First-principles data

Q: What does r2SCAN+rVV10 give for C10H10O6 in P-1?
A: The cell volume per atom is 9 Å³/atom.
Experimentally, it has a volume of 9.31 Å³/atom (296 K, diffraction).

Task: estimate the r2SCAN result for Hf4InGeN2 in #187.
Answer: cell volume per atom 16 Å³/atom

Task: estimate the r2SCAN result for TaFe2Pd8 in #12.
Answer: cell volume per atom 15 Å³/atom

Task: estimate the r2SCAN result for ScSi4B18C in #12.
Answer: cell volume per atom 10 Å³/atom